With r2SCAN+D3(BJ)-ATM, we obtain for Al$_2$Sn (space group Fm$\bar{3}$m) (remark: doubtful: the cell is unstable against strain in DFT) an elastic constant C11 of 28.07 GPa, an elastic constant C12 of 61.53 GPa and an elastic constant C44 of -22.53 GPa.

Calculations on TaNbGe2 (space group P-6m2) with PET-MAD-S 1.6 (machine-learned potential) yield an elastic constant C11 of 164.2 GPa, an elastic constant C12 of 101.2 GPa, an elastic constant C13 of 31.04 GPa, an elastic constant C33 of 351.9 GPa and an elastic constant C44 of -14.33 GPa.

With DFT (PBEsol), we obtain for TiWPtCu (space group P4mm) (remark: doubtful: the cell is unstable against strain in DFT) an elastic constant C11 of 209.1 GPa, an elastic constant C12 of 268.8 GPa, an elastic constant C13 of 182.1 GPa, an elastic constant C33 of 327.9 GPa and an elastic constant C44 of 98.23 GPa.

With DFT (PBEsol), we obtain for HfSiC$_2$ (space group R3m) (+1% isotropic strain within the (0001) plane) an elastic constant C11 of 274.6 GPa, an elastic constant C12 of 88.45 GPa, an elastic constant C13 of 97.03 GPa, an elastic constant C33 of 357.8 GPa and an elastic constant C44 of -2.67 GPa.

With DFT (PBEsol), we obtain for TiNi$_2$B (space group Fm$\bar{3}$m) (remark: doubtful: the cell is unstable against strain in DFT) an elastic constant C11 of 225.4 GPa, an elastic constant C12 of 230.5 GPa and an elastic constant C44 of -211.1 GPa.

With DFT (PBEsol), we obtain for CaMo2As2 (space group I4/mmm) (remark: doubtful: the cell is unstable against strain in DFT) an elastic constant C11 of 88.86 GPa, an elastic constant C12 of 147.2 GPa, an elastic constant C13 of 74.69 GPa, an elastic constant C33 of 108.3 GPa and an elastic constant C44 of -10.04 GPa.

With r2SCAN meta-GGA, we obtain for TaTiC (space group P3m1) (remark: doubtful: the cell is unstable against strain in DFT) an elastic constant C11 of 427.4 GPa, an elastic constant C12 of 102.5 GPa, an elastic constant C13 of 89.21 GPa, an elastic constant C33 of 411.7 GPa and an elastic constant C44 of -67.93 GPa.

With PET-OMAD-S (machine-learned potential), we obtain for CsCl-type LaCd (space group Pm$\bar{3}$m) an elastic constant C11 of 38.13 GPa, an elastic constant C12 of 49.44 GPa and an elastic constant C44 of 24.28 GPa.

Calculations on CoGa$_3$ (space group P4/mmm) with PET-OMat-S (machine-learned potential) yield an elastic constant C11 of 139.9 GPa, an elastic constant C12 of 58.79 GPa, an elastic constant C13 of 34.13 GPa, an elastic constant C33 of 133.3 GPa and an elastic constant C44 of -21.51 GPa.

With PET-OMat-S (machine-learned potential), we obtain for CdCu$_2$S$_2$ (space group I4/mmm) an elastic constant C11 of 104.4 GPa, an elastic constant C12 of 33.74 GPa, an elastic constant C13 of 35.24 GPa, an elastic constant C33 of 92.44 GPa and an elastic constant C44 of -46.98 GPa.

With PET-MAD-S 1.6 (machine-learned potential), we obtain for BiGaN$_2$ (space group P$\bar{4}$m2) (remark: doubtful: the cell is unstable against strain in DFT) an elastic constant C11 of 177.1 GPa, an elastic constant C12 of 60.53 GPa, an elastic constant C13 of 102.7 GPa, an elastic constant C33 of 186.9 GPa and an elastic constant C44 of -123.5 GPa.

With PBEsol+D3, we obtain for Ca$_2$ZnAs$_2$ (space group I4/mmm) (remark: doubtful: the cell is unstable against strain in DFT) an elastic constant C11 of 88.60 GPa, an elastic constant C12 of 37.65 GPa, an elastic constant C13 of 5.57 GPa, an elastic constant C33 of 97.83 GPa and an elastic constant C44 of -94.99 GPa.

With PET-MAD-S 1.6 (machine-learned potential), we obtain for TiNbGe (space group P3m1) (remark: doubtful: it relaxed to a cell whose proportions differ from the given one's by over 8%) an elastic constant C11 of 143.1 GPa, an elastic constant C12 of 100.4 GPa, an elastic constant C13 of 116.3 GPa, an elastic constant C33 of 193.6 GPa and an elastic constant C44 of 37.35 GPa.

With DFT (PBEsol), we obtain for RbSe$_2$ (space group I4/mmm) (remark: doubtful: the cell is unstable against strain in DFT) an elastic constant C11 of 20.96 GPa, an elastic constant C12 of 21.45 GPa, an elastic constant C13 of 2.54 GPa, an elastic constant C33 of 41.22 GPa and an elastic constant C44 of -25.25 GPa.

Calculations on PbZnSe$_2$ (space group P$\bar{4}$m2) with PET-MAD-S 1.6 (machine-learned potential) (remark: doubtful: the cell is unstable against strain in DFT) yield an elastic constant C11 of 56.43 GPa, an elastic constant C12 of 25.23 GPa, an elastic constant C13 of 38.49 GPa, an elastic constant C33 of 71.37 GPa and an elastic constant C44 of -48.47 GPa.

With DFT (PBEsol), we obtain for bcc Au an elastic constant C11 of 166.5 GPa, an elastic constant C12 of 176.6 GPa, an elastic constant C44 of 71.38 GPa and a highest zone-centre vibration of the computed cell of 138.4 cm⁻¹.

Calculations on VWCO (space group R3m) with DFT (PBEsol) (remark: doubtful: the cell is unstable against strain in DFT) yield an elastic constant C11 of 253.3 GPa, an elastic constant C12 of 228.1 GPa, an elastic constant C13 of 88.63 GPa, an elastic constant C33 of 130.8 GPa and an elastic constant C44 of -122.4 GPa.

Calculations on rhombohedral LaAlO$_3$ (space group R$\bar{3}$c) (under 9 GPa) with DFT (PBEsol) (remark: doubtful: the differences between the cells may be largely numerical noise or rounding) yield an elastic constant C11 of 261.4 GPa, an elastic constant C12 of 303.9 GPa and an elastic constant C44 of 87.34 GPa. Experiment gives LaAlO3 (R-3c) at ambient pressure a C11 of 337 GPa (Brillouin scattering and ultrasound), a C12 of 151 GPa (Brillouin scattering and ultrasound) and a C44 of 121 GPa (Brillouin scattering and ultrasound).

Calculations on SbAl$_3$As$_4$ (space group P$\bar{4}$3m) with PET-MAD-S 1.6 (machine-learned potential) yield an elastic constant C11 of 72.93 GPa, an elastic constant C12 of 50.49 GPa and an elastic constant C44 of -76.86 GPa.

Calculations on TiMoAl$_2$ (space group I4/mmm) with DFT (PBEsol) (remark: doubtful: the cell is unstable against strain in DFT) yield an elastic constant C11 of 148.9 GPa, an elastic constant C12 of 207.6 GPa, an elastic constant C13 of 108.6 GPa, an elastic constant C33 of 240.2 GPa and an elastic constant C44 of 114.9 GPa.

With DFT (PBEsol), we obtain for ZnO (space group Cmc21) an elastic constant C11 of 202.6 GPa, an elastic constant C12 of 126.3 GPa, an elastic constant C13 of 111.8 GPa, an elastic constant C33 of 216.8 GPa and an elastic constant C44 of 35.32 GPa.

Calculations on NbTiMo (space group I4mm) with r2SCAN meta-GGA (remark: doubtful: the cell is unstable against strain in DFT) yield an elastic constant C11 of 264.3 GPa, an elastic constant C12 of 111.8 GPa, an elastic constant C13 of 119.1 GPa, an elastic constant C33 of 245.3 GPa and an elastic constant C44 of -68.51 GPa.

Calculations on LaZn (space group Pm$\bar{3}$m) (under 4 GPa) with PET-OMAD-S (machine-learned potential) yield an elastic constant C11 of 57.27 GPa, an elastic constant C12 of 72.67 GPa and an elastic constant C44 of 37.42 GPa.

Calculations on cuprite-type Ag$_2$O (under 3 GPa) with DFT (PBEsol) yield an elastic constant C11 of 102.4 GPa, an elastic constant C12 of 103.9 GPa and an elastic constant C44 of -5.39 GPa.